TaNbS2F4 (P4/mmm), -2% uniaxial strain along [100] by PBE -> D(E) averaged from about 0.2 eV below to about 0.2 eV above E_F 0.420 states/eV per atom
In₃Sn₂ (Fmmm, no. 69), +2.4% biaxial strain in the (001) plane by PBEsol -> D(E) averaged from about 0.2 eV below to about 0.2 eV above E_F 0.506 states/eV per atom, mean in-plane stress (negative in compression) 0.550 GPa
HfWCo (Fmmm) by PBEsol -> D(E) averaged from about 0.2 eV below to about 0.2 eV above E_F 0.810 states/eV per atom
SnMgS2 (P4/mmm) by optB86b-vdW -> D(E) averaged from about 0.2 eV below to about 0.2 eV above E_F 0.045 states/eV per atom
Si₄Ti₃V (Pm, no. 6), at 5 GPa by PBE -> D(E) averaged from about 0.2 eV below to about 0.2 eV above E_F 0.534 states/eV per atom
Cu₂Hg₃Pt₃ (P4mm, no. 99), -0.5% biaxial strain in the (001) plane by PBEsol -> D(E) averaged from about 0.2 eV below to about 0.2 eV above E_F 0.367 states/eV per atom, E(ε) − E(0) 0.407 meV per atom, mean in-plane stress (negative in compression) -0.561 GPa
AgNaSn (P6₃/mmc, no. 194), on the lattice of NaCuSn by RPBE -> D(E) averaged from about 0.2 eV below to about 0.2 eV above E_F 0.354 states/eV per atom
NbS₃SeW (P3m1, no. 156) by rVV10 -> D(E) averaged from about 0.2 eV below to about 0.2 eV above E_F 0.466 states/eV per atom
L12 Ir₃Zr (Pm3̄m, no. 221) by PW91 -> D(E) averaged from about 0.2 eV below to about 0.2 eV above E_F 0.710 states/eV per atom, mean Fermi velocity ⟨v_F⟩ 5.023 10⁵ m/s
Si₆TaTiV (P2, no. 3), +1% uniaxial strain along [010] by PBEsol -> D(E) averaged from about 0.2 eV below to about 0.2 eV above E_F 0.302 states/eV per atom, E(ε) − E(0) 1.742 meV per atom, longitudinal stress in uniaxial tension (+) or compression (−) 4.293 GPa
IrCoGeSi (P21), +2% uniaxial strain along [001] by r2SCAN (remark: doubtful: the average over energy may be far from the value at the Fermi level itself, and can even change the other way) -> D(E) averaged from about 0.2 eV below to about 0.2 eV above E_F 0.306 states/eV per atom
Al₃Co₄ (R3̄m, no. 166), on the lattice of Fe3Co4 by PBEsol -> D(E) averaged from about 0.2 eV below to about 0.2 eV above E_F 0.873 states/eV per atom, spin polarization near the Fermi level 2.38 %, largest on-site spin moment 0.595 Bohr magnetons
GaPbTi₆ (P6̄m2, no. 187), +3% uniaxial strain along [11-20], other dimensions held by r2SCAN (remark: doubtful) -> D(E) averaged from about 0.2 eV below to about 0.2 eV above E_F 0.790 states/eV per atom
cesium (P6₃/mmc, no. 194) by PBE -> D(E) averaged from about 0.2 eV below to about 0.2 eV above E_F 1.248 states/eV per atom, mean Fermi velocity ⟨v_F⟩ 5.295 10⁵ m/s, total energy with respect to the body-centered cubic phase 2.27 meV per atom
B20 nickel monosilicide by PBE -> D(E) averaged from about 0.2 eV below to about 0.2 eV above E_F 0.342 states/eV per atom, isotropic shear modulus μ (Hill approximation) 46.51 GPa, aggregate Young's modulus Y (VRH) 128.4 GPa, elastic stiffness c11 215.9 GPa, elastic stiffness c12 161.4 GPa, elastic stiffness c44 66.55 GPa; vs experiment: NiSi (Pnma): Young's modulus 132 GPa (average in polycrystalline thin film)
EuMg (Pm3̄m, no. 221), -1% uniaxial strain along [001] by r2SCAN (remark: doubtful) -> D(E) averaged from about 0.2 eV below to about 0.2 eV above E_F 1.507 states/eV per atom, spin polarization near the Fermi level 52.23 %
CoFe₆Ni (Amm2, no. 38), +0.5% biaxial strain in the (001) plane by vdW-DF -> D(E) averaged from about 0.2 eV below to about 0.2 eV above E_F 0.928 states/eV per atom, spin polarization near the Fermi level -42.28 %, largest on-site spin moment 2.548 Bohr magnetons
Al₂Li₃ (R3̄m, no. 166), +3% biaxial strain in the (0001) plane, other dimensions held by SCAN -> D(E) averaged from about 0.2 eV below to about 0.2 eV above E_F 0.194 states/eV per atom
Ga2PSb (R3m) by LDA -> D(E) averaged from about 0.2 eV below to about 0.2 eV above E_F 0.053 states/eV per atom
silicon (I4/mmm, no. 139), started as I4/mmm by RPBE -> D(E) averaged from about 0.2 eV below to about 0.2 eV above E_F 0.396 states/eV per atom, mean Fermi velocity ⟨v_F⟩ 17.92 10⁵ m/s
NiPtSi (I4̄m2, no. 119), on the lattice of PtPdSi by LDA -> D(E) averaged from about 0.2 eV below to about 0.2 eV above E_F 0.560 states/eV per atom, mean Fermi velocity ⟨v_F⟩ 5.486 10⁵ m/s, largest on-site spin moment 0.000 Bohr magnetons
C₂MoZr (P4/mmm, no. 123) by PBEsol -> D(E) averaged from about 0.2 eV below to about 0.2 eV above E_F 0.418 states/eV per atom, mean Fermi velocity ⟨v_F⟩ 6.325 10⁵ m/s
KGaBr3 (R3c) by LAK -> D(E) averaged from about 0.2 eV below to about 0.2 eV above E_F 0.175 states/eV per atom
TaW2 (I4/mmm) by PBEsol -> D(E) averaged from about 0.2 eV below to about 0.2 eV above E_F 0.385 states/eV per atom, mean Fermi velocity ⟨v_F⟩ 7.713 10⁵ m/s
GeNi₄Si₃ (Pm, no. 6), +3.38% shear strain between [001] and [100] by PBE -> D(E) averaged from about 0.2 eV below to about 0.2 eV above E_F 0.299 states/eV per atom, E(ε) − E(0) 5.616 meV per atom, τ 4.195 GPa
CoHf₃Hg₂Y₃ (Amm2, no. 38), -2.4% uniaxial strain along [010] by PBEsol -> D(E) averaged from about 0.2 eV below to about 0.2 eV above E_F 1.283 states/eV per atom, E(ε) − E(0) 2.646 meV per atom, longitudinal stress in uniaxial tension (+) or compression (−) -1.462 GPa
lithium nickel oxide (C2/m, no. 12) by WC (remark: doubtful) -> D(E) averaged from about 0.2 eV below to about 0.2 eV above E_F 0.237 states/eV per atom, spin polarization near the Fermi level 99.17 %
Fe2N (P-31m) by r2SCAN -> D(E) averaged from about 0.2 eV below to about 0.2 eV above E_F 0.853 states/eV per atom, spin polarization near the Fermi level -32.52 %, largest on-site spin moment 2.141 Bohr magnetons; vs experiment: Fe2N (Pbcn): ordered moment 0.06 μB (for Fe, average moment per Fe)
HfZrAs3Se (P4mm) by LDA -> D(E) averaged from about 0.2 eV below to about 0.2 eV above E_F 0.192 states/eV per atom, isotropic shear modulus μ (Hill approximation) 68.96 GPa, aggregate Young's modulus Y (VRH) 175.4 GPa, elastic stiffness c11 193.0 GPa, elastic stiffness c12 112.3 GPa, elastic stiffness c13 72.82 GPa
CHf₄N₂ (I4̄m2, no. 119) by PBE -> D(E) averaged from about 0.2 eV below to about 0.2 eV above E_F 0.579 states/eV per atom
N₂TaTi (P3̄m1, no. 164) by r2SCAN -> D(E) averaged from about 0.2 eV below to about 0.2 eV above E_F 0.556 states/eV per atom, mean Fermi velocity ⟨v_F⟩ 3.456 10⁵ m/s
MoSe₄Ta, 2D sheet by PBE -> D(E) averaged from about 0.2 eV below to about 0.2 eV above E_F 0.580 states/eV per atom